Calculated properties

C4Ge2Pb3Si3 [P3m1, trigonal] was studied in rev-vdW-DF2, where its density of states within about 0.4 eV of the Fermi level equals 0.184 states/eV per atom. Sn3Pb3C4Ge2 [P3m1] (at 1.5 GPa) was studied in rev-vdW-DF2, where its density of states within about 0.4 eV of the Fermi level equals 0.212 states/eV per atom. LiZn [P42/mmc] was studied in DFT (PBEsol), where its density of states within about 0.4 eV of the Fermi level equals 0.306 states/eV per atom and its energy relative to the Fd-3m order equals 40.71 meV/atom. TaNbAl6 [C2/m] (+3.6% biaxial strain in the (001) plane) was studied in r2SCAN meta-GGA, where its density of states within about 0.4 eV of the Fermi level equals 0.165 states/eV per atom. Ni5Cu3Al4 [P3m1] was studied in DFT (PBEsol), where its density of states within about 0.4 eV of the Fermi level equals 0.490 states/eV per atom. MoTaSi2 [Pmm2] (at 2.5 GPa) was studied in r2SCAN meta-GGA, where its density of states within about 0.4 eV of the Fermi level equals 0.514 states/eV per atom. Within rev-vdW-DF2, ordered TiS0.25Se1.75 [P3m1, trigonal] is found to have a density of states within about 0.4 eV of the Fermi level of 0.325 states/eV per atom. TaV4Si3 (tantalum vanadium silicide) [I4/mcm, tetragonal] was studied in DFT (PBEsol), where its density of states within about 0.4 eV of the Fermi level equals 0.760 states/eV per atom. Within DFT-LDA, COZr2 [Imma, orthorhombic] is found to have a density of states within about 0.4 eV of the Fermi level of 0.305 states/eV per atom and an energy relative to the R-3m order of 36.88 meV/atom. NbS3TeW [Pm, monoclinic] (+1% (001) biaxial strain, out-of-plane dimension fixed) was studied in PBE+D3(BJ) (remark: doubtful), where its density of states within about 0.4 eV of the Fermi level equals 0.479 states/eV per atom. LiTiWO5 (lithium titanium tungsten oxide) [Amm2, orthorhombic] (+1.5% [001] uniaxial strain) was studied in r2SCAN meta-GGA (remark: doubtful), where its density of states within about 0.4 eV of the Fermi level equals 0.283 states/eV per atom. CuMnSb (copper manganese antimonide) [I-4m2, tetragonal] (-4.5% [100] uniaxial strain) was studied in DFT-LDA, where its density of states within about 0.4 eV of the Fermi level equals 0.478 states/eV per atom and its largest spin moment on one atom equals 3.662 μB. In experiments on unstrained CuMnSb (F-43m), the ordered moment is 3.4 μB (for Mn, 10 K, time-of-flight neutron powder diffraction refinement). Within WC, NaFeO2 (sodium ferrite) [R-3m, rhombohedral] (spin polarisation off) (remark: doubtful) is found to have a density of states within about 0.4 eV of the Fermi level of 0.958 states/eV per atom. RuCo4Si10 (ruthenium cobalt silicide) [R-3m, rhombohedral] (uniaxial strain ∥ [0001]: +3%, transverse dimensions constant) was studied in LAK, where its density of states within about 0.4 eV of the Fermi level equals 0.338 states/eV per atom. Within rev-vdW-DF2, AlC2Ta3 MAX phase (+2% [0001] uniaxial strain) is found to have a density of states within about 0.4 eV of the Fermi level of 0.187 states/eV per atom. Nb2C (niobium subcarbide) [Fd-3m, cubic] was studied in DFT (PBEsol), where its density of states within about 0.4 eV of the Fermi level equals 0.721 states/eV per atom. Within TPSS, Ni5Ge3 (nickel germanide) [C2/c, monoclinic] is found to have a density of states within about 0.4 eV of the Fermi level of 0.532 states/eV per atom. PbC11 (lead carbide) [P-6m2, hexagonal] was studied in DFT-LDA, where its density of states within about 0.4 eV of the Fermi level equals 0.101 states/eV per atom. HfTaC2 (hafnium tantalum carbide) [Cm, monoclinic] (-3% (001) biaxial strain) was studied in r2SCAN meta-GGA, where its density of states within about 0.4 eV of the Fermi level equals 0.233 states/eV per atom and its mean in-plane stress, positive in tension equals -23.26 GPa. RuCoNiAl6 [P-3m1] (-1% biaxial strain in the (0001) plane) was studied in DFT (PBEsol), where its density of states within about 0.4 eV of the Fermi level equals 0.508 states/eV per atom, its energy relative to the unstrained cell equals 1.866 meV/atom and its mean in-plane stress, positive in tension equals -1.758 GPa. Ni4In7Sb (nickel indium antimonide) [R3m, rhombohedral] was studied in DFT (PBE), where its density of states within about 0.4 eV of the Fermi level equals 0.452 states/eV per atom. Within DFT (PBEsol), intermetallic KCo2Al9 [P6/mmm, hexagonal] is found to have a density of states within about 0.4 eV of the Fermi level of 0.287 states/eV per atom. As5NiOs3Sb3 [Pm, monoclinic] (-3% (001) biaxial strain) was studied in DFT (PBE) (remark: doubtful), where its density of states within about 0.4 eV of the Fermi level equals 0.259 states/eV per atom. In4Al2N5Sb [Cm] was studied in r2SCAN meta-GGA, where its density of states within about 0.4 eV of the Fermi level equals 0.216 states/eV per atom.